Relaxed structures from a DFT study of interstitial K in CaF2 (Fm-3m)

They can include metastable forms and reference structures, such as a clean host or a free molecule. Learned potentials proposed many of the starting structures, and made any amorphous part.

A periodic cell (Ca20F40K, charge -1), relaxed in HSE06 with forces of up to 0.12 eV/Å left:
61
Lattice="-2.7192 5.4383 8.1575 8.1575 5.4383 2.7192 -8.1575 5.4383 -2.7192" pbc="T T T"
F -6.782 6.777 -1.32
Ca -2.722 2.667 -0.079
Ca -2.772 8.133 -0.065
Ca -5.416 5.438 -0.042
Ca -0.012 10.832 0.196
F -1.396 6.775 1.1
F -4.055 4.021 1.223
F -1.325 4.014 1.232
F 1.361 4.02 1.317
F -6.783 6.827 1.347
F 1.308 6.769 1.314
F -4.137 9.485 1.287
F -1.426 9.477 1.277
F -4.112 6.773 1.371
F 1.357 9.481 1.369
Ca -2.62 5.415 2.453
Ca 2.691 5.392 2.64
Ca -2.765 10.904 2.606
Ca 0.008 2.722 2.733
Ca -5.46 8.169 2.72
Ca -0.06 8.05 2.837
F -1.366 9.688 3.888
F -1.538 3.861 3.965
F 1.585 6.775 3.978
F 4.135 6.767 3.965
F -6.824 9.516 4.037
F -4.062 9.624 3.991
F 1.447 9.608 4.006
F -4.069 12.306 3.955
F 1.311 4.106 4.071
F 6.833 6.807 4.144
F -9.558 9.483 4.067
F -1.328 12.177 4.081
F -4.351 7.038 4.356
F -0.113 8.029 5.31
Ca -2.507 8.338 5.253
K -2.775 5.452 5.357
Ca 0.157 5.676 5.353
Ca 2.662 8.214 5.381
Ca -5.436 10.794 5.404
Ca 0.023 10.792 5.368
Ca -2.719 13.376 5.402
F 3.927 9.69 6.596
F -4.069 9.361 6.699
F -6.807 9.5 6.726
F -4.084 12.072 6.675
F 1.235 12.232 6.733
F 1.337 9.548 6.822
F -1.398 9.617 6.806
F -6.807 12.217 6.768
F -1.387 12.216 6.78
F 1.478 6.766 6.862
F -4.268 6.502 7.005
F -1.51 6.749 6.957
Ca -0.035 8.129 8.022
Ca -2.716 10.846 8.125
Ca 2.498 10.904 8.137
Ca -0.068 13.607 8.111
F 3.997 9.303 9.371
F 1.299 9.49 9.471
F 1.246 12.25 9.451

A periodic cell (Ca20F40K, net moment 1 μB), relaxed in HSE06:
61
Lattice="-2.7192 5.4383 8.1575 8.1575 5.4383 2.7192 -8.1575 5.4383 -2.7192" pbc="T T T"
F -4.084 4.074 -1.36
F -6.789 6.798 -1.39
F -4.145 6.724 -1.305
Ca -2.723 8.157 -0.114
Ca -2.73 2.718 -0.039
Ca -5.44 5.419 0.022
F -4.076 4.074 1.324
F -1.354 4.069 1.294
F 1.369 4.077 1.329
F -6.771 6.779 1.327
F -4.053 6.804 1.344
F -1.34 6.799 1.338
F -4.053 9.509 1.344
F -1.34 9.514 1.338
F 4.013 4.151 1.414
F 1.363 6.793 1.383
F 4.073 6.801 1.359
F 1.362 9.52 1.383
Ca 0.007 2.718 2.51
Ca -2.696 5.463 2.652
Ca 2.717 5.456 2.742
K -8.235 8.157 2.7
Ca -5.266 8.157 2.725
Ca -0.023 8.157 2.677
Ca -2.696 10.85 2.652
F -1.356 4.134 3.979
F 1.386 4.096 4.046
F 4.081 6.801 4.043
F 6.803 6.805 4.014
F -4.036 12.136 3.958
F -1.357 12.179 3.979
F -4.053 6.8 4.064
F -1.375 6.836 4.053
F 1.345 6.825 4.064
F -6.769 9.528 4.084
F -4.053 9.513 4.065
F -1.375 9.477 4.053
F 1.345 9.488 4.064
F -9.517 9.575 4.119
Ca -0.043 5.61 5.399
Ca -2.764 8.156 5.448
Ca -0.043 10.703 5.399
Ca -5.452 10.947 5.425
Ca -3.122 13.595 5.407
Ca 2.733 8.157 5.482
F 1.301 6.76 6.725
F 1.301 9.553 6.725
F 4.122 9.615 6.677
F -4.094 6.805 6.77
F -1.367 6.836 6.784
F -4.094 9.508 6.77
F -1.367 9.477 6.784
F -1.36 12.176 6.837
F 1.388 12.223 6.804
F -4.031 12.141 6.863
Ca -2.696 5.464 8.144
Ca -2.696 10.849 8.144
Ca 2.705 10.805 8.145
Ca 0.123 8.156 8.165
Ca 0.006 13.595 8.32
F 4.127 9.61 9.582

A periodic cell (Ca20F40K, charge +1), relaxed in DD-RSH-CAM:
61
Lattice="-2.7192 5.4383 8.1575 8.1575 5.4383 2.7192 -8.1575 5.4383 -2.7192" pbc="T T T"
F -6.797 6.791 -1.407
F -4.088 4.076 -1.349
Ca -2.721 2.718 -0.019
Ca -5.43 5.445 -0.008
Ca -2.722 8.157 -0.019
F -4.074 4.082 1.343
F -1.357 4.077 1.311
F 1.36 4.084 1.312
F -6.771 6.774 1.319
F -4.052 6.799 1.346
F -1.361 6.793 1.334
F -4.051 9.515 1.346
F -1.361 9.52 1.334
F 1.353 6.792 1.368
F 4.07 6.799 1.371
F 1.353 9.522 1.368
Ca 0.006 2.718 2.503
Ca -2.712 5.43 2.689
Ca 2.728 5.43 2.711
K -8.161 8.157 2.699
Ca -5.244 8.157 2.708
Ca -0.027 8.157 2.676
Ca -2.711 10.884 2.689
F -1.384 4.101 4.03
F 1.386 4.101 4.038
F 6.801 6.798 4.03
F -1.384 12.213 4.03
F -4.054 6.792 4.063
F -1.365 6.823 4.058
F 1.358 6.823 4.058
F 4.083 6.793 4.062
F -9.55 9.538 4.081
F -6.78 9.539 4.089
F -4.055 9.521 4.063
F -1.365 9.49 4.058
F 1.358 9.49 4.058
F -4.11 12.229 4.056
Ca -0.003 5.637 5.419
Ca -2.746 8.157 5.443
Ca 2.74 8.157 5.396
Ca -0.004 10.677 5.419
Ca -5.453 10.868 5.431
Ca -2.92 13.595 5.409
F -4.09 6.793 6.776
F -1.364 6.822 6.781
F 1.358 6.823 6.779
F -4.09 9.52 6.776
F -1.364 9.49 6.78
F 1.358 9.492 6.779
F 4.048 9.522 6.775
F -6.804 12.232 6.786
F -4.112 12.238 6.772
F -1.392 12.212 6.8
F 1.379 12.214 6.809
Ca -2.734 10.884 8.127
Ca 2.705 10.883 8.15
Ca 0.021 8.157 8.161
Ca -0.012 13.595 8.335
F 1.353 9.52 9.505
F 4.045 9.514 9.492
Ca 5.423 10.868 10.846

A periodic cell (Ca20F40K, net moment 1 μB), relaxed in DD-RSH-CAM:
61
Lattice="-2.7192 5.4383 8.1575 8.1575 5.4383 2.7192 -8.1575 5.4383 -2.7192" pbc="T T T"
F -6.792 6.793 -1.396
F -4.092 4.073 -1.349
Ca -2.721 2.718 -0.02
Ca -5.418 5.473 -0.031
Ca -0.027 5.473 -0.008
Ca -2.722 8.157 -0.019
Ca -0.027 10.841 -0.008
F -4.063 4.077 1.33
F -1.353 4.073 1.31
F 1.366 4.082 1.323
F -6.755 6.796 1.312
F -1.372 6.797 1.322
F -1.372 9.516 1.322
F -4.052 6.802 1.35
F 1.347 6.793 1.357
F 4.066 6.802 1.37
F -4.052 9.511 1.351
F 1.347 9.52 1.357
Ca 0.021 2.719 2.514
Ca -2.734 5.402 2.676
Ca 2.739 5.402 2.688
K -8.161 8.157 2.7
Ca -5.256 8.157 2.724
Ca -2.734 10.912 2.676
Ca -0.028 8.157 2.763
F -1.391 4.078 4.013
F 1.403 4.078 4.031
F -1.45 6.747 3.973
F 1.443 6.747 3.973
F 4.094 6.798 4.05
F 6.805 6.802 4.03
F -1.449 9.567 3.973
F 1.443 9.566 3.973
F -4.099 12.231 4.05
F -1.391 12.235 4.014
F -4.065 6.793 4.069
F -9.566 9.517 4.088
F -6.772 9.515 4.106
F -4.064 9.521 4.069
Ca -0.004 5.786 5.42
Ca -2.66 8.157 5.444
Ca 2.653 8.156 5.395
Ca -0.003 10.527 5.419
Ca -5.43 10.84 5.442
Ca -2.908 13.595 5.394
F -4.101 6.797 6.788
F -4.101 9.516 6.788
F 4.059 9.52 6.769
F -6.792 12.236 6.798
F -4.112 12.241 6.768
F -1.41 12.237 6.808
F 1.385 12.235 6.825
F -1.449 6.747 6.866
F 1.443 6.746 6.865
F -1.449 9.568 6.865
F 1.443 9.567 6.865
Ca 0.021 8.157 8.075
Ca 2.728 10.911 8.161
Ca -0.027 13.595 8.323
F 1.366 9.516 9.517
F 4.046 9.511 9.488

A periodic cell (Ca20F40K, charge -1), relaxed in DD-RSH-CAM:
61
Lattice="-2.7192 5.4383 8.1575 8.1575 5.4383 2.7192 -8.1575 5.4383 -2.7192" pbc="T T T"
F -6.781 6.781 -1.32
Ca -2.721 2.64 -0.087
Ca -2.775 8.139 -0.066
Ca -5.42 5.446 -0.044
Ca -0.002 10.848 0.205
F -1.435 6.733 1.028
F -4.053 4.01 1.194
F -1.317 3.988 1.203
F 1.359 4.032 1.324
F -6.782 6.838 1.348
F 1.305 6.778 1.318
F -4.138 9.481 1.295
F -1.412 9.484 1.258
F -4.123 6.761 1.368
F 1.363 9.498 1.366
Ca -2.615 5.374 2.401
Ca -2.75 10.897 2.61
Ca 0.002 2.726 2.746
Ca 2.691 5.4 2.652
Ca -5.454 8.159 2.733
Ca -0.023 8.085 2.839
F -1.605 3.816 3.94
F -1.354 9.691 3.896
F -4.058 12.318 3.941
F 4.16 6.748 3.96
F 1.613 6.796 3.993
F -6.818 9.532 4.036
F -4.062 9.648 3.993
F 1.458 9.621 4.013
F 1.313 4.117 4.082
F -9.58 9.48 4.079
F -1.324 12.161 4.098
F 6.848 6.794 4.163
F -4.376 7.073 4.43
F -0.091 8.04 5.329
Ca -2.505 8.362 5.256
K -2.804 5.427 5.371
Ca 0.199 5.71 5.367
Ca 2.666 8.235 5.392
Ca -5.442 10.796 5.409
Ca 0.032 10.797 5.372
Ca -2.708 13.344 5.404
F 3.897 9.746 6.565
F -4.062 12.038 6.637
F -4.076 9.347 6.692
F -6.803 9.5 6.721
F 1.229 12.237 6.74
F -1.402 9.623 6.802
F 1.328 9.559 6.835
F -6.801 12.217 6.781
F -1.383 12.215 6.791
F -1.513 6.746 6.949
F 1.49 6.78 6.876
F -4.291 6.442 7.039
Ca -0.038 8.141 8.022
Ca -2.711 10.845 8.126
Ca 2.483 10.909 8.141
Ca -0.071 13.609 8.109
F 3.982 9.258 9.329
F 1.232 12.25 9.443
F 1.29 9.502 9.479

A periodic cell (Ca20F40K, net moment 1 μB), relaxed in DD-RSH-CAM with forces of up to 0.12 eV/Å left:
61
Lattice="-2.7192 5.4383 8.1575 8.1575 5.4383 2.7192 -8.1575 5.4383 -2.7192" pbc="T T T"
F -4.086 4.072 -1.359
F -6.791 6.798 -1.389
F -4.147 6.725 -1.306
Ca -2.724 8.157 -0.109
Ca -2.729 2.718 -0.039
Ca -5.44 5.421 0.022
F -4.075 4.075 1.322
F -1.353 4.07 1.295
F 1.367 4.077 1.33
F -6.775 6.785 1.331
F -4.054 6.804 1.346
F -1.339 6.798 1.342
F -4.055 9.509 1.346
F -1.339 9.515 1.342
F 4.011 4.15 1.413
F 1.364 6.795 1.383
F 4.071 6.802 1.36
F 1.364 9.518 1.384
Ca 0.007 2.718 2.513
Ca -2.695 5.463 2.653
Ca 2.718 5.454 2.741
K -8.239 8.157 2.699
Ca -5.269 8.157 2.723
Ca -0.021 8.157 2.679
Ca -2.695 10.85 2.653
F -1.345 4.136 3.978
F 4.082 6.8 4.041
F 6.805 6.805 4.014
F -4.036 12.132 3.953
F -1.346 12.177 3.979
F 1.382 4.091 4.051
F -4.053 6.804 4.062
F -1.372 6.836 4.054
F 1.344 6.822 4.063
F -6.774 9.522 4.077
F -4.052 9.509 4.062
F -1.372 9.477 4.054
F 1.344 9.491 4.063
F -9.506 9.576 4.119
Ca -0.041 5.608 5.399
Ca -2.763 8.156 5.446
Ca -0.041 10.705 5.399
Ca -5.455 10.941 5.425
Ca -3.137 13.595 5.407
Ca 2.731 8.156 5.479
F 1.298 6.759 6.724
F 1.299 9.554 6.725
F 4.122 9.619 6.672
F -4.092 6.807 6.771
F -1.367 6.835 6.782
F -4.092 9.506 6.771
F -1.367 9.478 6.782
F -1.35 12.175 6.837
F 1.383 12.23 6.796
F -4.032 12.136 6.867
Ca -2.696 5.463 8.145
Ca -2.696 10.85 8.145
Ca 2.703 10.81 8.144
Ca 0.117 8.156 8.164
Ca 0.007 13.595 8.318
F 4.126 9.615 9.587

A periodic cell (Ca20F40K, net moment 1 μB), relaxed in HSE06:
61
Lattice="-2.7192 5.4383 8.1575 8.1575 5.4383 2.7192 -8.1575 5.4383 -2.7192" pbc="T T T"
F -6.819 6.784 -1.334
Ca -2.744 2.79 -0.009
Ca -5.36 5.434 0.001
Ca -0.087 5.434 0.017
Ca -2.742 8.077 -0.008
Ca -0.043 10.872 0.176
F -4.091 9.519 1.346
F -4.184 3.978 1.406
F -1.275 3.973 1.4
F 1.355 4.078 1.363
F 4.042 4.077 1.36
F -6.813 6.791 1.382
F 1.356 6.789 1.363
F 4.041 6.79 1.359
F -4.184 6.889 1.407
F -1.276 6.893 1.401
F -1.384 9.517 1.387
F 1.339 9.521 1.385
Ca -2.726 5.433 2.333
Ca 0.031 2.688 2.742
Ca 2.72 5.433 2.709
Ca -5.466 8.182 2.744
Ca 0.03 8.18 2.742
Ca -2.766 10.872 2.674
F -1.304 4.022 4.079
F 1.383 4.082 4.081
F -4.147 6.848 4.076
F -1.304 6.846 4.08
F 1.384 6.786 4.081
F 4.066 6.785 4.065
F 6.773 6.789 4.106
F -9.519 9.494 4.105
F -6.803 9.516 4.092
F 1.345 9.515 4.101
F -4.101 9.553 4.07
F -1.371 9.55 4.063
F -4.099 12.194 4.07
F -1.369 12.194 4.062
K -2.737 5.434 5.373
Ca 0.174 5.434 5.448
Ca -2.716 8.327 5.396
Ca 0.002 10.871 5.419
Ca -2.714 13.418 5.396
Ca 2.692 8.125 5.464
Ca -5.483 10.874 5.563
F -6.888 9.443 6.735
F -4.044 9.476 6.741
F -6.887 12.302 6.736
F -4.043 12.268 6.74
F -4.124 6.803 6.83
F -1.362 6.813 6.823
F 1.355 6.791 6.811
F -1.382 9.54 6.787
F 1.304 9.509 6.801
F 4.012 9.458 6.795
F -1.38 12.204 6.788
F 1.304 12.234 6.801
Ca -0.056 8.173 8.158
Ca 2.519 10.871 8.166
Ca -0.055 13.573 8.157
F 4.034 9.501 9.548

A periodic cell (Ca20F40K, net moment 1 μB), relaxed in DD-RSH-CAM:
61
Lattice="-2.7192 5.4383 8.1575 8.1575 5.4383 2.7192 -8.1575 5.4383 -2.7192" pbc="T T T"
F -6.69 6.893 -1.415
Ca -2.748 2.74 -0.026
Ca -5.514 5.434 0.001
Ca 0.045 5.434 0.039
Ca -2.748 8.128 -0.025
Ca 0.008 10.871 0.412
F -4.053 4.083 1.332
F -1.336 4.082 1.332
F -4.053 6.784 1.331
F -1.336 6.785 1.332
F -1.447 9.409 1.31
F 1.468 9.413 1.306
F 1.371 4.085 1.375
F 4.055 4.083 1.354
F 1.371 6.782 1.375
F 4.054 6.785 1.354
F -6.7 6.869 1.429
F -4.075 9.515 1.358
Ca -2.677 5.434 2.537
Ca 0.024 2.642 2.732
Ca 2.723 5.433 2.728
Ca -5.38 8.172 2.722
Ca 0.025 8.225 2.733
Ca -2.634 10.872 2.706
F -1.317 4.072 4.048
F -1.316 6.795 4.047
F 6.711 6.896 4.029
F 1.399 4.082 4.081
F -4.071 6.809 4.054
F 1.4 6.785 4.082
F 4.082 6.791 4.077
F 1.458 9.437 4.149
F -9.452 9.459 4.072
F -6.74 9.512 4.074
F -4.058 9.539 4.092
F -1.4 9.47 4.143
F -4.059 12.205 4.091
F -1.401 12.275 4.143
Ca 0.043 10.873 5.31
Ca 0.202 5.433 5.431
Ca 2.777 8.135 5.441
K -2.703 5.434 5.503
Ca -2.725 8.33 5.483
Ca -5.44 10.871 5.459
Ca -2.727 13.414 5.483
F -4.135 6.846 6.784
F -1.293 6.85 6.789
F 1.417 6.794 6.793
F -6.78 9.513 6.775
F -4.069 9.548 6.811
F 1.363 9.516 6.79
F 4.086 9.498 6.773
F -1.342 9.55 6.81
F -6.78 12.231 6.775
F -4.071 12.195 6.811
F -1.343 12.196 6.811
F 1.362 12.229 6.79
Ca 0.026 8.181 8.131
Ca 2.543 10.873 8.146
Ca 0.025 13.565 8.131
F 4.022 9.459 9.503
